Simulation summary

Calculations on Ti3IrCo2 (space group P4/mmm) with PET-OMat-S (machine-learned potential) yield a shear modulus (Hill average) of 52.65 GPa, a Young's modulus (Hill average) of 142.9 GPa, an elastic constant C11 of 225.7 GPa, an elastic constant C12 of 108.7 GPa, an elastic constant C13 of 157.6 GPa and an elastic constant C33 of 213.1 GPa.
With HISS+SOC, we obtain for the barium hafnium sulfide Ba$_{2}$HfS$_{4}$ (space group I4/mmm) (-1.5% (001) biaxial strain) a calculated smallest direct gap of 2.090 eV.
With DFT-PBEsol, we obtain for AlMg$_{2}$Zn$_{3}$Y$_{3}$La$_{3}$ (space group Imm2) a lowest optical phonon at the zone centre (negative if imaginary) of 42.87 cm⁻¹.
With DFT (r2SCAN), we obtain for the titanium tantalum carbide TiTaC (space group R3m) a lowest optical phonon at the zone centre (negative if imaginary) of 197.4 cm⁻¹.
Calculations on L21 ZnNi$_{2}$Ge with SOGGA yield a density of states within about 0.2 eV of the Fermi level of 0.467 states/eV per atom, a mean Fermi velocity of 6.467 10⁵ m/s, a Drude plasma energy (mean over directions) of 6.827 eV and a resistivity times mean free path, ρλ (mean over directions) of 7.123 10⁻¹⁶ Ω m².
Calculations on the scandium niobium telluride Sc$_{4}$NbTe$_{4}$ (space group C2/m) (at the lattice parameters of Sc$_{4}$SbTe$_{4}$) with OFR2 yield a density of states within about 0.2 eV of the Fermi level of 0.487 states/eV per atom.
Calculations on perovskite potassium zinc trifluoride (space group Pm$\bar{3}$m) (+1.5% (001) biaxial strain) with DFT-PBEsol (remark: without LO-TO splitting) yield a highest zone-center phonon frequency of 444 cm⁻¹. When unstrained KZnF3 (Pm-3m) is measured, the highest zone-centre phonon is 408.1 cm⁻¹ (single crystal, infrared reflectivity at room temperature).
Calculations on ordered AlAs$_{0.2}$Sb$_{0.8}$ (space group R3m) with GAM yield a volume of 29 Å³ per atom.
With hybrid DFT (HSE06), we obtain for Sn$_{3}$RhIr$_{2}$Mn$_{3}$Ti$_{3}$ (space group Imm2) an energy of mixing from TiMnRhSn and TiMnIrSn in the F-43m structure of -0.377 meV/atom.
With DFT (r2SCAN), we obtain for the strontium calcium sulfide SrCa$_{5}$S$_{6}$ (space group C2/m) a hole mass (harmonic mean over directions) of 0.531 m_e.
Calculations on the cesium rubidium yttrium iodide CsRb$_{2}$YI$_{6}$ (space group R3) with DFT (r2SCAN) (remark: doubtful) yield a hole mass (harmonic mean over directions) of 5.292 m_e.
With DFT (r2SCAN), we obtain for Y$_{3}$PdAg$_{2}$ intermetallic (space group P4/mmm) (at the lattice parameters of Sc$_{3}$PdAg$_{2}$) a resistivity times mean free path, ρλ (along c) of 11.92 10⁻¹⁶ Ω m².
With DFT (r2SCAN), we obtain for ordered Cs$_{0.5}$Rb$_{0.5}$In$_{0.5}$Ga$_{0.5}$O$_{2}$ (space group I$\bar{4}$) (pressure: 9 GPa) (remark: without LO-TO splitting) a highest zone-center phonon frequency of 778 cm⁻¹.
Calculations on Al$_{2}$CuNiZn$_{2}$Ti$_{2}$ (space group P$\bar{4}$m2) with SevenNet-l3i5 (machine-learned potential) yield a lowest optical phonon at the zone centre (negative if imaginary) of 22.70 cm⁻¹.
With DFT (LDA), we obtain for palladium(II) selenite (PdSeO$_{3}$) (space group P2$_{1}$/m) (-0.8% (001) biaxial strain) a calculated smallest direct gap of 1.242 eV.
With DFT (r2SCAN), we obtain for CaCuO2 (space group P4/mmm) (-1.5% uniaxial strain along [110]) a lowest optical phonon at the zone centre (negative if imaginary) of 139.2 cm⁻¹.